{"formula": "monoclinic Te₂O₅ (ditellurium pentoxide)", "sg": "P2₁, #4", "xc": "r2SCAN+rVV10", "depth of the self-trapped hole's level [eV]": 1.67, "hole self-trapping energy [eV]": 0.41}
{"formula": "monoclinic Ba₂Zn(PO₄)₂", "sg": "C2/m, #12", "case": "(001)-oriented surface", "xc": "G0W0 from r2SCAN, with the vacuum from r2SCAN", "electron affinity by G0W0 at the most stable face [eV]": 1.16, "ionisation energy by G0W0 at the most stable face [eV]": 7.83}
{"formula": "monoclinic Ag₂SnSe₃", "sg": "Cc, #9", "xc": "r2SCAN+rVV10", "energy of formation [eV per atom]": -0.26}
{"formula": "hexagonal Zr₅Ge₃", "sg": "P6₃/mcm, #193", "case": "(10-12)-oriented surface", "xc": "DFT (r2SCAN)", "work function [eV]": 3.82}
{"formula": "cubic HgIn₂S₄ (mercury indium sulfide)", "sg": "Fd-3m, #227", "xc": "DFT (r2SCAN)", "volume [Å³ per atom]": 23.4, "measured": "volume = 22.57 Å³/atom (diffraction)"}
{"formula": "orthorhombic Ba₂Au₃Sn", "sg": "Pmm2, #25", "xc": "r2SCAN+rVV10", "bulk modulus [GPa]": 50}
{"formula": "stannite Cu2ZnSiTe4", "sg": "I-42m", "xc": "an optimally tuned hybrid (PBE-based)", "tuned share of exact exchange at short range [%]": 30.6, "spread of the Wannier function that it's tuned on [Å²]": 3.18}
{"formula": "MnPt8Ga7Sn8", "sg": "F-43m", "xc": "DFT (r2SCAN)", "bulk modulus [GPa]": 115}